PW91 run on cubic perovskite MoCaO₃ finished: volume per atom = 12.3 Å3/atom [measured: MoCaO3 (Pnma): volume 11.84 Å³/atom (diffraction)]
SevenNet-l3i5 (machine-learned potential) run on monoclinic NbZn₂AsO₇ (No. 12) finished: volume per atom = 13.4 Å3/atom
PBE run on monoclinic Pt₅PdGeSi₅ (No. 6) finished: volume per atom = 15.1 Å3/atom
PBE+D3(BJ) run on rhombohedral TaAsI (No. 160), under 1 GPa pressure finished: volume per atom = 22.2 Å3/atom
r²SCAN run on Sc (Im-3m) finished: volume per atom = 25.1 Å3/atom [measured: Sc (P63/mmc): volume 24.97 Å³/atom (diffraction)]
SevenNet-l3i5 (machine-learned potential) run on rhombohedral AlInSc₂O₆ (No. 146) finished: volume per atom = 11.3 Å3/atom
PET-OMat-S (machine-learned potential) run on SnWO5 (Cm), at 2.5 GPa finished: volume per atom = 13.0 Å3/atom
PBE+D3(BJ) run on monoclinic Pt₃VSe₈ (No. 10) finished: volume per atom = 20.0 Å3/atom